Simulation summary

PbMnCl6 (space group R-3m); HSE06; computed minimum direct band gap 1.97 eV; computed fundamental gap including spin–orbit effects 1.95 eV
Na2Ba(SeO3)2 (space group #2); HSE06; computed minimum direct band gap 5.77 eV; computed fundamental gap including spin–orbit effects 5.69 eV
CrTiV2O10 (space group #115); HSE06; computed minimum direct band gap 2.57 eV; computed fundamental gap including spin–orbit effects 2.56 eV
TlNbOBr4 (space group #5); HSE06; computed minimum direct band gap 2.10 eV; computed fundamental gap including spin–orbit effects 1.72 eV; computed direct gap Eg,dir with spin-orbit coupling included 2.05 eV
Y2CO (space group C2/c); HSE06; computed minimum direct band gap 0.20 eV; computed fundamental gap including spin–orbit effects 0.18 eV; computed direct gap Eg,dir with spin-orbit coupling included 0.20 eV
C32H36FeN4 (space group P-1); HSE06; computed minimum direct band gap 1.49 eV
strontium manganite (SrMnO3) (space group #186); r²SCAN+U; computed minimum direct band gap 2.75 eV [expt.: SrMnO3 (4H hexagonal perovskite, P63/mmc): band gap 2.5 eV (film, UV-Vis transmission)]
AgTaF6 (space group P-31c); HSE06; computed minimum direct band gap 5.44 eV; computed fundamental gap including spin–orbit effects 5.25 eV; computed direct gap Eg,dir with spin-orbit coupling included 5.25 eV